formula	space group	case	functional	result	experiment
monoclinic Ga2Al4O9	C2/m, No. 12	-	r²SCAN	density 4.48 g/cm³; energy above competing phases 10 meV/atom; cohesive energy 5.93 eV/atom	-
PbTb2I2	P-3m1	-	r²SCAN	electronic permittivity by r2SCAN 12.77	-
trigonal Co11Ga	P-3m1, No. 164	compare: mixture	RPBE	volume in RPBE 11.41 Å³ per atom; formation energy in RPBE -0.014 eV per atom; largest moment on an atom in RPBE 1.73 μB	-
cubic Ca3Ga2V3O12	Ia-3d, No. 230	-	r²SCAN	formation energy -2.8 eV per atom	-
hexagonal BaRh6SiAs3	P-6m2, No. 187	-	r²SCAN	shear modulus 72 GPa; Young's modulus 190 GPa	-
monoclinic Sr12Ca4BiAs3Te10	Pm, No. 6	-	HSE06	calculated band gap 1.8 eV	-
Mo5Si3C	P63/mcm	-	r²SCAN	formation energy -0.3 eV per atom	-
rhombohedral NaHfTi2N4	R-3m, No. 166	-	r²SCAN	shear modulus 111 GPa; Young's modulus 272 GPa	-
Er6RuPd2	P-62m	(10-10) surface	r²SCAN	work function 2.9 eV	-
rhombohedral LiMgVO4	R-3, No. 148	-	r2SCAN+U	volume 13 Å³ per atom	LiMgVO4 (Cmcm): volume 10.80 Å³/atom (293 K, diffraction)
monoclinic Hg2CdZnS4	P2, No. 3	-	HSEsol	calculated band gap 1.1 eV	-
trigonal TiNb3O4	P-3m1, No. 164	-	r²SCAN	shear modulus 101 GPa; Young's modulus 267 GPa	-